Simulation summary

1. geikielite (magnesium titanate): PET-OMat-S (machine-learned potential) volume 11 Å³ per atom; vs experiment: volume = 10.25 Å³/atom (diffraction)
2. cadmium telluride, +1.5% biaxial strain in the (001) plane, other dimensions held: Stillinger-Weber (force field) energy relative to the unstrained cell 3.037 meV/atom, mean in-plane stress, positive in tension 0.917 GPa
3. zinc germanium nitride [No. 166]: PBE+D3(BJ) electron effective mass 0.39 electron masses
4. C5Hf2Si3 [No. 160]: DFT-PBEsol (remark: doubtful: the gap is so narrow that the bands may be crossed or inverted) calculated smallest direct gap 0.145 eV